CsCuS6 [P-1], geometry optimized at the r²SCAN+rVV10 level by B3LYP (remark: it relaxed far from the starting structure) => calculated smallest direct gap 2.40 eV; vs experiment: band gap 2.2 eV
RbPb2Br5 [I4/mcm], geometry optimized at the r²SCAN+rVV10 level by QSGW => calculated smallest direct gap 5.80 eV; vs experiment: optical gap 3.47 eV (polarized optical absorption edge)